Calculated properties

## tetragonal URh2Sn (space group I4/mmm)
DFT (r2SCAN) results
total magnetic moment per atom: 0.7 μB per atom

## orthorhombic Sc2SiSe (space group Cmcm)
r2SCAN+rVV10 results
incompressibility: 96 GPa

## orthorhombic GeVO4 (space group Cmmm)
r2SCAN+U results
crystallographic density Dx: 5.43 g/cm³
formation energy ΔEcp relative to the most competing phases: 7 meV per atom

## tetragonal Co4Al3Si (space group P4/mmm)
DFT (r2SCAN) results
incompressibility: 201 GPa

## Bi4GeS7 (space group P-3m1)
r2SCAN+rVV10 results
incompressibility: 38 GPa

## pyrophanite (MnTiO3) (space group R-3)
r2SCAN+U (on a learned potential's structures, which DFT didn't relax again where its forces were small, with any size correction from that potential's own relaxations) results
activation barrier for oxygen vacancy migration in three dimensions: 1.56 eV

## Nb5Si2As (space group I4/mcm), (112) surface
DFT (r2SCAN) results
surface energy per unit area: 2.1 J/m2

## orthorhombic Ti5Sn (space group Cmmm)
DFT (r2SCAN) results
elongation of the equilibrium crystal shape: 1.06
weighted surface energy of the Wulff shape: 1.70 J/m2
energy of formation for a particle 5 nanometres in size: 0.045 eV per atom

## Gd3NCl6 (space group P-1), (001) surface
DFT (r2SCAN) results
E_vac − E_VBM: 7.3 eV

## Ta3Pd (space group Pm-3n), (211) surface
DFT (r2SCAN) results
surface energy per unit area: 2.6 J/m2

## alpha-copper(I) gallium oxide
r2SCANh results
volume: 11 A^3/atom
measured: volume = 11.32 Å³/atom (diffraction)

## cubic Ag26CuF27 (space group Fm-3m)
DFT (r2SCAN) results
remark: the magnetic order is undecided
highest magnetic moment on any atom: 0.68 μB
magnetization: 0.01 T
spin polarization ratio at the Fermi energy (absolute value): 85 %